* Li2LaAu (space group Pmmn, No. 59): r2SCAN volume 23 Å^3/atom
* MgHgS2 (space group P-4m2, No. 115): r2SCAN+rVV10 volume 24 Å^3/atom
* K2TcBr6 (space group Fm-3m, No. 225): r2SCAN+rVV10 volume 30 Å^3/atom
* Mg2SiO4 (magnesium orthosilicate) (space group Fd-3m, No. 227): r2SCAN volume 9 Å^3/atom; vs expt.: volume = 9.36 Å³/atom (diffraction)
* Mg3N2 (magnesium nitride) (space group Ia-3, No. 206): HSE06+D3 volume 12 Å^3/atom
* HfF4 (space group C2/c): r2SCAN volume 12 Å^3/atom; vs expt.: volume = 11.89 Å³/atom (diffraction)
* Cs2GeI2Cl4 (space group I4/mmm): r2SCAN volume 35 Å^3/atom
* SrGaSn (space group P63/mmc, No. 194): r2SCAN volume 28 Å^3/atom; vs expt.: volume = 27.91 Å³/atom (diffraction)
* β-MnNi: r2SCAN volume 12 Å^3/atom; vs expt.: volume = 13.23 Å³/atom (diffraction)
* NiAs-type nickel antimonide: revTPSS volume 17 Å^3/atom; vs expt.: volume = 17.28 Å³/atom (diffraction)
* Zr3MoRuGa (space group P3m1, No. 156): r2SCAN volume 18 Å^3/atom
* AgCd2GaSe4 (space group Cm): r2SCAN+rVV10 volume 26 Å^3/atom